DFT results

wurtzite GaP (P6_3mc, hexagonal)
functional: PET-OMat-S (machine-learned potential)
ΔHf: -0.42 eV atom⁻¹
observed: GaP (cubic, F-43m): formation enthalpy -102 kJ/mol

SnPtS2Se2 (C2/m), sheet, 1 layer
functional: PBE+D3(BJ)
ΔHf: -0.35 eV atom⁻¹

Ti2WSi3Ge3 (C2)
functional: LAK
remark: doubtful: it includes the strain energy of another functional's geometry
ΔHf: -0.20 eV atom⁻¹

NbW3S5Se3 (Cm, monoclinic), two-dimensional (2D) nanosheet, 1 monolayer
functional: PET-OMAD-S (machine-learned potential)
remark: doubtful: it includes the strain energy of another functional's geometry
ΔHf: -0.85 eV atom⁻¹

AlInPSb (Cm, monoclinic)
functional: PBE
ΔHf: -0.23 eV atom⁻¹

PdPt5Ge3 (Amm2, orthorhombic)
functional: PET-OMat-S (machine-learned potential)
ΔHf: -0.38 eV atom⁻¹

SrCu2Sb2 (P4/nmm, tetragonal)
functional: PBEsol
ΔHf: -0.46 eV atom⁻¹

Ga2AsSb (P3m1, trigonal)
functional: r2SCAN+D3(BJ)-ATM
ΔHf: -0.28 eV atom⁻¹

Ir4Pt2NiPdSi8 (Cm)
functional: PBE
remark: doubtful: it includes the strain energy of another functional's geometry
ΔHf: -0.65 eV atom⁻¹

In2Ga2P3As (Pmm2)
functional: MACE-MPA-0 (machine-learned potential)
ΔHf: -0.30 eV atom⁻¹

HfSnS2Se2 (C2/m)
functional: MACE-MPA-0 (machine-learned potential)
remark: doubtful: it includes the strain energy of another functional's geometry
ΔHf: -0.84 eV atom⁻¹

Hf2ZrCN2 (P-3m1, trigonal)
functional: PBEsol
remark: doubtful: it includes the strain energy of another functional's geometry
ΔHf: -1.83 eV atom⁻¹

Li2Fe2PAs (P4mm)
functional: rSCAN
remark: doubtful: it includes the strain energy of another functional's geometry
ΔHf: -0.46 eV atom⁻¹

Sn3Ge4C (P-43m, cubic)
functional: PBEsol
ΔHf: 0.40 eV atom⁻¹

Ni2GaAs (Pmn2_1, orthorhombic)
functional: PBE
remark: doubtful: it includes the strain energy of another functional's geometry
ΔHf: -0.33 eV atom⁻¹

YZnAsO (P4/nmm, tetragonal)
functional: PBE
ΔHf: -1.83 eV atom⁻¹

Sn3N4 (P31c)
functional: PBEsol
ΔHf: 0.23 eV atom⁻¹

ferroelectric LiNbO3 (R3c, rhombohedral)
functional: PBEsol
ΔHf: -2.65 eV atom⁻¹
observed: formation enthalpy -1342 kJ/mol (rhombohedral, powder, 298 K, oxide melt solution calorimetry with thermochemical cycle)

BaSrTiSnO6 (Pmmm, orthorhombic)
functional: rSCAN
remark: doubtful: it includes the strain energy of another functional's geometry
ΔHf: -2.97 eV atom⁻¹

Ga4SeS2Te3 (Cm, monoclinic)
functional: PBE+D3(BJ)
ΔHf: -0.28 eV atom⁻¹

NbOBrI (C2, monoclinic), two-dimensional (2D) nanosheet, 1 monolayer
functional: PBE+D2
remark: doubtful: it includes the strain energy of another functional's geometry
ΔHf: -1.56 eV atom⁻¹

CdO (Fm-3m, cubic)
functional: PBEsol
ΔHf: -1.06 eV atom⁻¹
observed: formation enthalpy -258.4 kJ/mol, or -1.339 eV/atom (298 K, Kubaschewski thermochemical tables)

Sr2CaGa3Ge3H3 (R3)
functional: PBEsol
ΔHf: -0.52 eV atom⁻¹

Ni4Pt2GeSi5 (Pm, monoclinic)
functional: LDA
remark: doubtful: it includes the strain energy of another functional's geometry
ΔHf: -0.50 eV atom⁻¹